TaSn₂S₂Se₄ in C2/m by rev-vdW-DF2 → formation enthalpy -0.52 eV per atom
InCuTiCl6 in P312, -0.75% biaxial strain in the (0001) plane by r²SCAN0 → computed E_gap 2.24 eV
W₂SSe₃ in Cm by r²SCAN-L (remark: doubtful: it includes the strain energy of another functional's geometry) → relative energy E_rel (reference: Imm2 ordering) -1.016 meV atom⁻¹
ZnMoO₄ (zinc molybdate) in I4₁/a by vdW-DF3-opt2 → computed minimum direct band gap 1.808 eV; vs observed: ZnMoO4 (P2/c): band gap 3.17 eV (powder, diffuse reflectance)
MnFe₃ in Fm-3m by HSE06 → net spin moment 2.95 μ_B/atom
NaAuTe₂ in C2/m, under biaxial strain of +1% in the (001) plane by HSE06 → electronic DOS in a window of about ±0.2 eV centered on the Fermi energy 0.142 states/eV per atom
Ba2MgF6 in I4/mmm, +0.75% shear strain between [001] and [100] by r²SCAN → energy relative to the unstrained structure 0.099 meV atom⁻¹, stress in shear 0.311 GPa
B2 WMo in Pm-3m, +1% biaxial strain in the (001) plane by r²SCAN → ρ_calc 14.49 g/cm³, mean nearest-neighbour distance 2.751 Å, minimum first-shell distance around W 2.751 Å, longest W–neighbour distance in the first coordination sphere 2.751 Å, out-of-plane strain ε_⊥ for the (001) orientation -0.684 %
MoW₃Te₈ in Cc by optB88-vdW → electronic DOS in a window of about ±0.4 eV centered on the Fermi energy 0.269 states/eV per atom
VPtAl in P6₃/mmc, ISPIN = 1 by PBEsol → electronic DOS in a window of about ±0.4 eV centered on the Fermi energy 1.070 states/eV per atom, energy relative to the solution obtained from ferromagnetic initial spins 0.26 meV per V atom
TaTiW₄ in C2/m, under uniaxial strain of +1.6% in the [010] direction by r²SCAN → electronic DOS in a window of about ±0.2 eV centered on the Fermi energy 0.685 states/eV per atom, energy relative to the unstrained structure 3.822 meV atom⁻¹, uniaxial stress (tension positive) 4.580 GPa
CuAgPO₃ in Pc by r²SCAN (remark: doubtful) → ε(0) 7.7
Ni₄VSi₃ in Cmm2 by PBEsol → minimum optical phonon frequency ω_min at the Γ point (imaginary modes negative) 71.90 cm-1
Rb₂LaBiS₄ in P2/m, at 1 GPa by TASK → directionally averaged hole effective mass (harmonic mean) 0.777 m0
Ni₃Co₂ in Cmmm by r²SCAN → minimum optical phonon frequency ω_min at the Γ point (imaginary modes negative) -85.59 cm-1
CO2 in Cmce by GAM (remark: doubtful: it includes the strain energy of another functional's geometry) → formation enthalpy -1.30 eV per atom
Sn₂PtS₃Se₃ in P3m1, +1.6% (0001) biaxial strain, out-of-plane dimension fixed by LDA → computed minimum direct band gap 1.053 eV
CrF6 in R-3, at 6 GPa by r²SCAN50 → computed E_gap 5.91 eV
C₁₆H₁₁BrO in P1 by r²SCAN+D3(BJ) → atomic volume 10.2 Å3/atom
Ba₄RhAg₃ in R-3m by HSE06 → bulk modulus B 25 GPa
Cu₂CoSiTe₄ in I-42m by r²SCAN (remark: not the ground state) → net spin moment 0.37 μ_B/atom
GeTiSe3 in R-3, at 3 GPa by HSE06+D3(BJ) (remark: doubtful: a missing or small moment may come from starting with too little spin, or none) → computed E_gap 0.00 eV
Ru₂PdNiSiGe₃ in P1, P1-ordered, unlike-pair fraction 17% by HSE12s (remark: doubtful: it includes the strain energy of another functional's geometry) → relative energy E_rel (reference: Cm ordering) -6.773 meV atom⁻¹
Zr₂PbC in P6₃/mmc by PBEsol → atomic volume 18.2 Å3/atom